Computed values

NbTe2, nanosheet by PBEsol → minimum optical phonon frequency ω_min at the Γ point (imaginary modes negative) 105.9 cm⁻¹
orthorhombic Hf2LaNaS6 (Amm2) by MACE-MPA-0 (machine-learned potential) → E_f -1.54 eV per atom
monoclinic ordered Hg3SnSe3.5Te0.5 (Pm) by LDA → E_f -0.23 eV per atom
trigonal ordered W0.5Mo0.5Se2 (P-3m1), under 1.5 GPa pressure by rev-vdW-DF2 → harmonic mean of the directional hole effective masses 0.942 m0
hexagonal BiNaO2 (P6_3/mmc) by r2SCAN (remark: doubtful: it includes the strain energy of another functional's geometry) → relative total energy (P4mm phase taken as zero) 153.7 meV/atom
cubic HfGe (Fm-3m) by SevenNet-0 (machine-learned potential) → speed of sound (longitudinal, polycrystalline) 3.792 km s⁻¹, shear sound speed (polycrystalline) 1.776 km s⁻¹, Debye temperature derived from elastic moduli 219.2 K
trigonal NbGe2Sb (P3m1) by r²SCAN+D3(BJ) → near-Fermi-level density of states (DOS, window half-width ≈ 0.4 eV) 0.469 states/eV per atom
monoclinic In7N2P3As2 (Cm), (010)-plane biaxial strain: -1.5% by MACE-MPA-0+D3(BJ) (machine-learned potential) → energy difference ΔE with respect to the unstrained lattice 4.154 meV/atom, average of the two in-plane principal stresses (tension taken as positive) -1.925 GPa
Sn2InNbO6 (Amm2) by TPSS → computed min. direct gap 2.344 eV
monoclinic VTiGe2Si2 (C2), +2.4% shear deformation between [010] and [100] by r2SCAN → computed band gap 0.00 eV
trigonal ordered PtS0.5Se0.25Te1.25 (P3m1) by rev-vdW-DF2 → calculated density 9.325 g/cm3, mean nearest-neighbour distance 2.644 Å, lattice parameter a 3.746 Å, lattice parameter c 22.88 Å, average Pt-site bond length (6 nearest neighbors) 2.654 Å
rhombohedral RbTe2Se6 (R-3m), under 3 GPa pressure by r²SCAN+D3(BJ) → near-Fermi-level density of states (DOS, window half-width ≈ 0.4 eV) 0.436 states/eV per atom
monoclinic In8Ag3Ni (C2), under uniaxial strain of -1% in the [001] direction by PBEsol → longest In–neighbour distance in the first coordination sphere 3.739 Å, average strain perpendicular to the loading direction 0.420 %
cubic Ni (Fm-3m) by AM05 → stiffness matrix element C12 182.8 GPa, stiffness matrix element C44 152.8 GPa, maximum site-projected spin moment 0.655 μ_B; vs lab value: C12 147.3 GPa (fcc), C44 124.2 GPa (single crystal, 298 K), ordered moment 0.6 μB (for Ni, reduced to saturation at 0 K)
monoclinic VCsSe2O6 (Cc) by r2SCAN → maximum site-projected spin moment 1.850 μ_B
monoclinic ordered WS1.25Te0.75 (Cm), (100)-plane biaxial strain: -3.6%, cell clamped out of plane by PBE+D3(BJ) → energy difference ΔE with respect to the unstrained lattice 41.20 meV/atom, average of the two in-plane principal stresses (tension taken as positive) -9.869 GPa
tetragonal AlPtMo6 (P-4m2), under uniaxial strain of -3% in the [100] direction by SevenNet-0 (machine-learned potential) → energy difference ΔE with respect to the unstrained lattice 17.41 meV/atom, axial stress under uniaxial loading (tensile positive) -11.40 GPa
SiGe (P3m1), +1.5% uniaxial strain along [0001] by HSE06@PBE → computed min. direct gap 1.122 eV
monoclinic WZrO5 (Pm), (100)-plane biaxial strain: -4.5% by HSE06@PBE → computed band gap 3.92 eV
Sc2SeTe2, sheet by PBE → minimum optical phonon frequency ω_min at the Γ point (imaginary modes negative) 49.56 cm⁻¹
trigonal Zn6SeTe5 (P3m1) by LDA → computed min. direct gap 0.619 eV
trigonal MoTiC (P31m) by PBEsol → near-Fermi-level density of states (DOS, window half-width ≈ 0.2 eV) 0.605 states/eV per atom
tetragonal V2O5 (I4/mmm), under 16 GPa pressure by PBEsol → near-Fermi-level density of states (DOS, window half-width ≈ 0.2 eV) 0.261 states/eV per atom
α-MgSO4 by PBEsol → lattice parameter a 5.172 Å, lattice parameter b 7.910 Å, lattice parameter c 6.480 Å, calculated density 3.016 g/cm3, mean nearest-neighbour distance 1.567 Å; vs lab value: a = 5.175, b = 7.876, c = 6.495 Å (300 K, diffraction, on the paper's own axes), density 2.93 g/cm³